[B3PW91] cubic BaO3Sn: calculated widest band gap in the vicinity of the Fermi level = 2.712 eV, calculated occupied-unoccupied gap = 2.712 eV; vs experiment: band gap 2.97 eV (cubic perovskite, single crystal, 300 K, STEM-EELS)
[HISS+SOC] monoclinic Cd3S2Te in Cm, no. 8, S-site Se (site 4 of 4), 1 in every 12 substituted: calculated widest band gap in the vicinity of the Fermi level = 1.765 eV, calculated occupied-unoccupied gap = 1.765 eV
[hybrid DFT (HSE06)] monoclinic Br3Cu2HgI in Cm, no. 8, neutral vacancy on the Br sublattice (site 2 of 2), supercell size: 35 atoms: calculated widest band gap in the vicinity of the Fermi level = 1.377 eV, calculated occupied-unoccupied gap = 0.297 eV, total magnetization of the cell = 1 μ_B, max. atomic spin moment ms = 0.175 μ_B
[mBEEF] defect wurtzite HC2N3: calculated widest band gap in the vicinity of the Fermi level = 5.314 eV, calculated occupied-unoccupied gap = 5.314 eV
[HISS] rhombohedral AcCsTe2 in R-3m, no. 166, Te-site Sb, 25% Sb doping (remark: doubtful: the moment doesn't fit the electron count, so bands are partly filled on this k-mesh): calculated widest band gap in the vicinity of the Fermi level = 0.890 eV, calculated occupied-unoccupied gap = 0.000 eV, total magnetization of the cell = 0.778 μ_B, max. atomic spin moment ms = 0.571 μ_B
[HISS] monoclinic La2Ni2O5 in C2/c, no. 15, O-site Se (4-fold site), 1 in every 20 substituted: calculated widest band gap in the vicinity of the Fermi level = 3.407 eV, calculated occupied-unoccupied gap = 3.407 eV, total magnetization of the cell = 8 μ_B, max. atomic spin moment ms = 1.733 μ_B
[AM05] tetragonal Mg3Se4Sn in I-42m, no. 121, Sn-site Pb, 1 in every 5 substituted: calculated widest band gap in the vicinity of the Fermi level = 1.233 eV, calculated occupied-unoccupied gap = 1.233 eV
[hybrid DFT (HSE06)] rhombohedral MgNi4O8 in R-3m, no. 166 (remark: not the ground state): calculated widest band gap in the vicinity of the Fermi level = 1.768 eV, calculated occupied-unoccupied gap = 1.768 eV, max. atomic spin moment ms = 1.715 μ_B
[evGW@r2SCAN] Sr-åkermanite (MgO7Si2Sr2) in P-42_1m, no. 113: calculated widest band gap in the vicinity of the Fermi level = 7.811 eV, calculated occupied-unoccupied gap = 7.811 eV; vs experiment: optical gap 7.29 eV (powder, 10 K, host exciton peak in synchrotron VUV excitation spectrum)
[hybrid DFT (HSE06)] rhombohedral BaO3Ti, O-site Si, 1 in every 21 substituted: calculated widest band gap in the vicinity of the Fermi level = 1.842 eV, calculated occupied-unoccupied gap = 1.842 eV, total magnetization of the cell = 2 μ_B, max. atomic spin moment ms = 0.722 μ_B; vs experiment: BaO3Ti (P4mm): band gap 3.3 eV (n-type)
[hybrid DFT (HSE06)] monoclinic Mo2O7Zn in P2_1, no. 4, Mo-site W (site 1 of 2), 12.5% W doping (remark: doubtful: differences from other cells or methods may come from unequal k-meshes, smearings or other settings): calculated widest band gap in the vicinity of the Fermi level = 5.435 eV, calculated occupied-unoccupied gap = 5.435 eV
[vdW-DF-cx] cubic N4Ta2Zn in Fd-3m, no. 227, neutral vacancy on the Ta sublattice, supercell size: 28 atoms (remark: doubtful: the moment doesn't fit the electron count, so bands are partly filled on this k-mesh): calculated widest band gap in the vicinity of the Fermi level = 0.632 eV, calculated occupied-unoccupied gap = 0.000 eV
[r2SCAN+rVV10] cubic AlMg4O8Ta in F-43m, no. 216, Ta-site Hf, 1 in every 4 substituted: calculated widest band gap in the vicinity of the Fermi level = 5.071 eV, calculated occupied-unoccupied gap = 0.000 eV
[DFT (r2SCAN)] trigonal F6GaLiTl2 in P-3m1, no. 164, neutral vacancy on the F sublattice, supercell size: 30 atoms: calculated widest band gap in the vicinity of the Fermi level = 2.827 eV, calculated occupied-unoccupied gap = 0.998 eV
[r2SCAN+rVV10] 2H-AlCuO2 in P6_3/mmc, no. 194, O-site Br, 1 in every 16 substituted: calculated widest band gap in the vicinity of the Fermi level = 0.966 eV, calculated occupied-unoccupied gap = 0.000 eV
[r2SCAN+rVV10] α-O2Te, Te-site Cu, 1 in every 16 substituted: calculated widest band gap in the vicinity of the Fermi level = 2.377 eV, calculated occupied-unoccupied gap = 0.000 eV; vs experiment: undoped O2Te (α, P41212): optical gap 3.75 eV